Crystal & Symmetry & Method & Result & experiment \\
\hline
PbHf$_{3}$O$_{8}$ (1 1 $\bar{1}$) surface & P2 & DFT-r2SCAN & surface energy σ 1.4 J/m2 & - \\
CsGaSe3 & P21/c & r2SCAN+rVV10 & calculated band gap E$_{g}$ 2.1 eV & optical gap 2.17 eV (at an unstated temperature, by diffuse reflectance, on a powder) \\